We ran r2SCAN on MgHg4Se2Te3 in R3m (remark: without LO-TO splitting) and found that its highest optical phonon frequency at Γ is 260 cm-1. When AgSbO₂ in C2/c, monoclinic is calculated with r²SCAN+D4 (remark: without LO-TO splitting), the highest optical phonon frequency at Γ is 633 cm-1. We ran PBEsol on AlMoO₄ in Cmmm, orthorhombic (remark: without LO-TO splitting) and found that its highest optical phonon frequency at Γ is 845 cm-1. We ran SevenNet-0 (machine-learned potential) on Co4N in Pm-3m (+1.5% biaxial strain in the (111) plane) (remark: without LO-TO splitting) and found that its highest optical phonon frequency at Γ is 357 cm-1. We ran PET-OMAD-S (machine-learned potential) on Ag₃AsSe₄ in P4̄3m, cubic (remark: without LO-TO splitting) and found that its highest optical phonon frequency at Γ is 227 cm-1. We ran r2SCAN on AlGaB₂P₄ in Pm, monoclinic (-0.8% biaxial strain parallel to (100)) (remark: without LO-TO splitting) and found that its highest optical phonon frequency at Γ is 731 cm-1. We ran PBEsol on BaCaMg2 in P4/mmm (on the lattice of BaSrMg2) (remark: without LO-TO splitting) and found that its highest optical phonon frequency at Γ is 163 cm-1. We ran SevenNet-0 (machine-learned potential) on Ba2AgAuSb2 in Pc (+1% uniaxial strain along [100]) (remark: without LO-TO splitting) and found that its highest optical phonon frequency at Γ is 133 cm-1. When Mo₂YLaN₆ in Amm2, orthorhombic (-2.25% (010) biaxial strain, out-of-plane dimension fixed) is calculated with PBEsol (remark: without LO-TO splitting), the highest optical phonon frequency at Γ is 944 cm-1. We ran r2SCAN on CuYOSe in P4/nmm, tetragonal (remark: without LO-TO splitting) and found that its highest optical phonon frequency at Γ is 530 cm-1. When Sr₂STe in R3m, rhombohedral is calculated with r2SCAN (remark: without LO-TO splitting), the highest optical phonon frequency at Γ is 202 cm-1. We ran PBEsol on GaZn₂AgBa in Imm2, orthorhombic (at a pressure of 2 GPa) (remark: without LO-TO splitting) and found that its highest optical phonon frequency at Γ is 188 cm-1. When θ-Al2O3 in C2/m is calculated with r2SCAN (remark: without LO-TO splitting), the highest optical phonon frequency at Γ is 843 cm-1. When Al2O3 (corundum, R-3c) is measured, the highest zone-centre phonon is 751 cm⁻¹ (ceramic, Raman backscattering). When Al₃CuNi₂ in Cmmm, orthorhombic is calculated with PET-OMat-S (machine-learned potential) (remark: without LO-TO splitting), the highest optical phonon frequency at Γ is 330 cm-1. We ran HSE06 on Zn2SSe in P-4m2 (at 3 GPa) (remark: without LO-TO splitting) and found that its highest optical phonon frequency at Γ is 332 cm-1. When ZnY₂GeN₄ in I4̄, tetragonal (same cell size and shape as Sc₂ZnGeN₄) is calculated with r2SCAN (remark: without LO-TO splitting), the highest optical phonon frequency at Γ is 790 cm-1. We ran PBEsol on ZnRuBaGe₂ in I4̄m2, tetragonal (remark: without LO-TO splitting) and found that its highest optical phonon frequency at Γ is 230 cm-1. We ran SevenNet-l3i5 (machine-learned potential) on SnIn₂Rh₂ in P3̄m1, trigonal (+1.5% biaxial strain parallel to (0001)) (remark: without LO-TO splitting) and found that its highest optical phonon frequency at Γ is 176 cm-1. When orthorhombic BaSi2 in Pnma (-2% uniaxial strain along [010]) is calculated with r2SCAN (remark: without LO-TO splitting), the highest optical phonon frequency at Γ is 507 cm-1. In experiments on BaSi2 (orthorhombic, Pnma), the highest zone-centre phonon is 486 cm⁻¹ (film, Raman microscopy). We ran r2SCAN on Sn₂ScLiO₆ in R3, rhombohedral (remark: without LO-TO splitting) and found that its highest optical phonon frequency at Γ is 702 cm-1. When Mg₂AsN₃ in Cmc2₁, orthorhombic is calculated with PET-MAD-S 1.6 (machine-learned potential) (remark: without LO-TO splitting), the highest optical phonon frequency at Γ is 841 cm-1. When Al₂In₃N₅ in I4̄m2, tetragonal is calculated with r2SCAN (remark: without LO-TO splitting), the highest optical phonon frequency at Γ is 709 cm-1. We ran PET-OMat-S (machine-learned potential) on β1-AlCu₃ (under uniaxial strain of -1.5% in the [111] direction) (remark: without LO-TO splitting) and found that its highest optical phonon frequency at Γ is 306 cm-1. We ran PBEsol on InTlFr₂Cl₆ in Fm3̄m, cubic (remark: without LO-TO splitting) and found that its highest optical phonon frequency at Γ is 273 cm-1.